DFT results

BaGe in I41/amd | r2SCAN+rVV10 | shear modulus μ 18 GPa | Young's modulus (Y) 46 GPa
Pt4CuAl in C2/m | r2SCAN meta-GGA | shear modulus μ 76 GPa | Young's modulus (Y) 206 GPa
Co4Pt5 in I4/mmm | r2SCAN meta-GGA | shear modulus μ 89 GPa | Young's modulus (Y) 236 GPa
KCuZrS3 in Cmcm | r2SCAN meta-GGA | shear modulus μ 28 GPa | Young's modulus (Y) 68 GPa
CaAl3SiN5 in P21 | r2SCAN meta-GGA | shear modulus μ 106 GPa | Young's modulus (Y) 268 GPa
Cu2Ti3O7 in P-1 | r2SCAN meta-GGA | shear modulus μ 39 GPa | Young's modulus (Y) 103 GPa
BaNb2O6 in P-3 | r2SCAN meta-GGA | shear modulus μ 37 GPa | Young's modulus (Y) 97 GPa
corundum-type Ga2O3 | r2SCAN+rVV10 | shear modulus μ 106 GPa | Young's modulus (Y) 277 GPa [measured: Ga2O3 (R-3c): Young's modulus 283.4 GPa (film, (0001) face, nanoindentation); Ga2O3 (β, C2/m): shear modulus 88 GPa (single crystal)]
Hf3OsSi3 in Cmcm | r2SCAN meta-GGA | shear modulus μ 107 GPa | Young's modulus (Y) 269 GPa
Ta17Zn5 in P2/m | r2SCAN meta-GGA | shear modulus μ 55 GPa | Young's modulus (Y) 150 GPa
Ba2TiSnO6 in Fm-3m | r2SCAN meta-GGA | shear modulus μ 108 GPa | Young's modulus (Y) 267 GPa
Rb2Zn2ThSeS4 in Cmcm | r2SCAN meta-GGA | shear modulus μ 16 GPa | Young's modulus (Y) 40 GPa
SnGe9 in P21 | r2SCAN+rVV10 | shear modulus μ 51 GPa | Young's modulus (Y) 123 GPa
BaPt4CdB2 in I-42m | r2SCAN meta-GGA | shear modulus μ 21 GPa | Young's modulus (Y) 59 GPa
NaNi2SbAs2 in P63/mmc | r2SCAN meta-GGA | shear modulus μ 22 GPa | Young's modulus (Y) 58 GPa
GdHf6NbO16 in P1 | r2SCAN meta-GGA | shear modulus μ 84 GPa | Young's modulus (Y) 214 GPa